Calculated properties

## bialkali antimonide CsK2Sb
HSE06 hybrid DFT results
computed bandgap: 1.53 eV
experimental value: band gap = 1.0 eV (cubic, AlCu2Mn type, p-type)

## tetragonal MgPd5Zn2 (100) surface in I4/mmm, film 10.2 angstroms in thickness
HSE06 hybrid DFT results
computed bandgap: 0.00 eV

## antiperovskite Sc3InN in Pm-3m
GGA-PBEsol results
computed bandgap: 0.00 eV

## monoclinic ordered CsK0.5Rb0.5Te2Se in Cm
HSE06 hybrid DFT results
computed bandgap: 1.29 eV

## hexagonal Y3ZnGa3Ge2 (10-10) surface in P-62m, film 12.2 angstroms in thickness
HSE06 hybrid DFT results
computed bandgap: 0.00 eV

## rhombohedral Zr2Ni3Sn2 (11-20) surface in R3m, film 10.9 angstroms in thickness
HISS results
computed bandgap: 0.00 eV

## orthorhombic Ca2PF in Pmmn
TASK results
computed bandgap: 2.07 eV

## monoclinic ordered InSbSe1.5Te1.5 in C2/m, 2D sheet, 2 monolayers
HSE12 results
computed bandgap: 1.08 eV

## tetragonal Ba2GeO4 (001) surface in I4/mmm, film 6.5 angstroms in thickness
DFT-LDA results
computed bandgap: 2.06 eV

## AlB5N6 in C2, (100) surface, 11.9 Å film
r2SCAN meta-GGA results
remark: doubtful: the cell isn't fully relaxed
computed bandgap: 2.66 eV

## monoclinic Zr6N5 in C2/m
HSE06 hybrid DFT results
computed bandgap: 0.00 eV

## trigonal Ta2W (0001) surface in P-3m1, film 8.5 angstroms in thickness
r2SCAN+SOC results
computed bandgap: 0.00 eV

## trigonal Sr2MgH6 in P-3m1
HSE06 hybrid DFT results
computed bandgap: 3.72 eV

## monoclinic MgSnAt4 in C2/m
HISS+SOC results
computed bandgap: 1.62 eV

## hexagonal BaAgSi (11-20) surface in P63/mmc, film 10.9 angstroms in thickness
HSE06 hybrid DFT results
computed bandgap: 0.00 eV

## BeCd3Te3Se in R3m
r2SCAN meta-GGA results
computed bandgap: 1.48 eV

## monoclinic Ta5Mo3 (010) surface in C2/m, film 4.8 angstroms in thickness
HISS results
computed bandgap: 0.00 eV

## rhombohedral Pt3NiO8 in R-3m
HISS results
computed bandgap: 2.42 eV

## tetragonal SrCoRuGe2 in I-4m2
DFT-LDA results
computed bandgap: 0.00 eV

## hexagonal La3GdCd12 in P-6m2
HSE06 hybrid DFT results
computed bandgap: 0.00 eV

## tetragonal ordered CdSe0.8Te0.2 (100) surface in I-4, film 19.5 angstroms in thickness
r2SCAN+D3(BJ) results
computed bandgap: 0.94 eV
experimental value: CdSe0.8Te0.2 (alloy, P63mc): band gap = 1.56 eV (film, optical absorption)

## trigonal CoNiAl3 in P3m1
DFT-LDA results
computed bandgap: 0.00 eV

## Ge2Te3 in P-31m, sheet, 4 layers
HSE06 hybrid DFT results
computed bandgap: 0.00 eV

## monoclinic Mg2Sn3O8 in C2/m
HSE06 hybrid DFT results
computed bandgap: 4.20 eV

## tetragonal CaMg4Au2 (001) surface in P42/mnm, film 6.7 angstroms in thickness
HSE06 hybrid DFT results
computed bandgap: 0.00 eV

## monoclinic MgBe2S3 (010) surface in Cc, film 10.9 angstroms in thickness
GW (G0W0@PBEsol) results
computed bandgap: 5.04 eV

## AcOCl in P4/nmm
RS-DDH results
computed bandgap: 6.65 eV

## hexagonal Ti2CuAl3 in P63/mmc
GGA-PBEsol results
computed bandgap: 0.00 eV

## EuRh2Ge2 in I4/mmm, (100) surface, 8.2 Å film
HSEsol results
computed bandgap: 0.00 eV

## K2NaNbSe4, (100) film, about 12 Å thick (on the ordered crystal's own axes)
HSE06 hybrid DFT results
computed bandgap: 2.45 eV

## orthorhombic ScPtIn2 in Cmcm
HSEsol results
computed bandgap: 0.00 eV

## rhombohedral Ga4AlN2P3 (11-20) surface in R3m, film 7.2 angstroms in thickness
DFT-LDA results
computed bandgap: 1.07 eV